Calculated properties

When Li4AgI5 (R3m) is calculated with PBEsol, the compression modulus is 18 GPa. When AlRuTa (Cmcm, no. 63) is calculated with AM05, the atomic volume is 15.5 Å³ per atom. When SnK2Se3 (P-1, no. 2) (-1.5% biaxial strain in the (001) plane) is calculated with r2SCAN, the atomic volume is 33.3 Å³ per atom. When Ir4Cu3Si2 (P-3m1, no. 164) is calculated with r2SCAN, the lowest ω_opt(Γ) (< 0 if imaginary) is 93.78 cm⁻¹. We ran optB88-vdW on IrKTe2 (P-3m1, no. 164) and found that its electron effective mass is 0.30 m_0. We ran PET-OMAD-S (machine-learned potential) on GaZnSc2 (P4/mmm, no. 123) and found that its c44 is 74.52 GPa, its νH is 0.262, its polycrystalline longitudinal elastic wave velocity vl is 5.196 km/s, its S-wave velocity of the polycrystalline material is 2.952 km/s and its Debye temperature from elastic constants is 372.8 K. We ran EAM (force field) on Cu3Ag5 (P4/mmm, no. 123) (+0.75% uniaxial strain along [110]) and found that its strain energy per atom is 0.128 meV per atom and its uniaxial stress (+ tensile, − compressive) is 0.370 GPa. In experiments on unstrained AlPO4 (P3121), the volume is 12.89 Å³/atom (diffraction). When cristobalite-type AlPO4 (I-4, no. 82) (+1.5% uniaxial strain along [100]) is calculated with GAM, the atomic volume is 16.0 Å³ per atom. When NbW2 (Cmcm, no. 63) (-2.4% biaxial strain in the (100) plane) is calculated with MS2, the N(E) within ~0.2 eV of EF is 0.414 states/eV per atom. When ordered Ga0.25Al0.75N (P-43m, no. 215) (+1.5% biaxial strain in the (001) plane) is calculated with PBEsol (remark: without LO-TO splitting), the ω_max(Γ) is 697 cm⁻¹. We ran PBEsol on CdNiCoMn (F-43m, no. 216) (remark: without LO-TO splitting) and found that its ω_max(Γ) is 244 cm⁻¹. When LaYPt2 (Amm2) (+0.8% biaxial strain in the (001) plane) is calculated with MACE-MPA-0 (machine-learned potential), the atomic volume is 24.2 Å³ per atom.